DFT results

formula; symmetry; theory; volume [Å³ per atom]; measured
NaBaHgAs; F-43m, No. 216; r2SCAN+rVV10; 28.6; -
C4H20MnN4O18V6; P-1, No. 2; r2SCAN+U+rVV10; 9.6; volume 9.98 Å³/atom (293 K, diffraction)
La4Rh2Ga; Cc, No. 9; r²SCAN; 27.2; -
BaCaCu2Zn2; P-3m1; r²SCAN; 23.1; -